crystal	space group	case	method	result	experiment
Ba<sub>2</sub>AgO<sub>2</sub>I<sub>2</sub>	I4/mmm, no. 139	-	r²SCAN	resistivity at 300 K of a square wire 8 nm wide in r2SCAN 111.1 μΩ cm	-
TaRh2B2	Imm2	-	r²SCAN	net magnetic moment 0.00 μB per atom	-
CsAgI<sub>2</sub>	Cmcm, no. 63	-	r2SCAN+rVV10	computed least direct gap 3.03 eV	-
SnGeSe2	Pmc21	-	r²SCAN	electronic permittivity by r2SCAN 14.24	-
TlAlTe<sub>2</sub>	I-42d, no. 122	-	HSE	computed least direct gap 2.39 eV	-
K<sub>3</sub>SbS<sub>3</sub>	R3m, no. 160	-	r²SCAN	volume 30.6 Å³ per atom	-
K<sub>2</sub>AcNb<sub>3</sub>O<sub>9</sub>	P4/mmm, no. 123	-	r²SCAN	volume 13.2 Å³ per atom	-
BaMn<sub>2</sub>Sb<sub>2</sub>	I4/mmm, no. 139	-	r2SCAN+rVV10	hole mass in the heaviest direction 1.96 mₑ; holes' distance to the next band at their edge 0.36 eV; electrons' least distance to the next band, among the states near their edge 0.02 eV; holes' least distance to the next band, among the states near their edge 0.15 eV; distance from the electrons' edge to the other spin's 0.00 eV; distance from the holes' edge to the other spin's 0.00 eV	-
ScCr3Se4S2	C2/m	-	r2SCAN+rVV10	net magnetic moment 0.00 μB per atom	-
ZrTi<sub>2</sub>	P6/mmm, no. 191	-	GGA-PBEsol	density 5.55 g/cm³; states at Fermi level 1.12 per eV per atom	-
ScTiSi	P4/nmm, no. 129	-	GGA-PBEsol	density 3.80 g/cm³; states at Fermi level 0.83 per eV per atom	-
LiBH<sub>4</sub>	P3m1, no. 156	-	GGA-PBE	volume 13.0 Å³ per atom	-
ScOI	Pmmn, no. 59	-	vdW-DF-cx	net magnetic moment 0.00 μB per atom	-
CaAl<sub>2</sub>S<sub>4</sub>	I-4, no. 82	-	HSE	computed least direct gap 5.11 eV	CaAl2S4 (Fddd): optical gap 4.83 eV (at 13 K, by optical absorption, on a single crystal)
CsCl-type CsBr	-	-	r2SCAN+rVV10	net magnetic moment 0.00 μB per atom	-
InSiTe<sub>3</sub>	R-3, no. 148	-	r2SCAN+rVV10, averaged at 300 K	mean hole mass 0.68 mₑ	-
NaZn<sub>2</sub>InS<sub>4</sub>	R-3m, no. 166	-	r²SCAN	formation energy -1.02 eV per atom	-
RbZn(CO3)F	P-6	-	DD-r2SCANH with spin-orbit coupling	excess of the least direct gap over the band gap by DD-r2SCANH 1.05 eV	-
BiSe	P4/nmm	-	r2SCAN+rVV10	net magnetic moment 0.00 μB per atom	-
Cs<sub>2</sub>Sn<sub>2</sub>O<sub>3</sub>	I4/mmm, no. 139	-	G0W0@r2SCAN (with r2SCAN's spin-orbit coupling added)	computed least direct gap by G0W0 with spin-orbit coupling 3.26 eV; computed excess of the least direct gap over the band gap by G0W0 with spin-orbit coupling 0.00 eV	-
Nb<sub>3</sub>AsTeI<sub>5</sub>	Pm, no. 6	-	r2SCAN+rVV10	density 5.46 g/cm³; energy above competing phases 95 meV/atom; cohesive energy 3.90 eV/atom	-
CsGaS<sub>2</sub>-mC16	C2/c, no. 15	-	HSE	computed band gap 4.30 eV	-
Au<sub>2</sub>Sb<sub>4</sub>Te<sub>3</sub>	P-3m1, no. 164	wavelength: 633, thickness: 10	GGA-PBEsol	mean absorption of a small sphere in water from 400 to 700 nm 5.1 μm² per μm³; mean absorption of a small sphere in water from 700 to 1350 nm 1.0 μm² per μm³; mean ε2 of the transitions between bands from 800 to 2500 nm 104.6	-
AcSbTe<sub>2</sub>	Amm2, no. 38	-	r²SCAN	width of the hyperbolic range of photon energy 2.22 eV; chroma C* 28; lightness L* 79; redness a* -2; yellowness b* 28; least plasma energy over polarisations 0.23 eV	-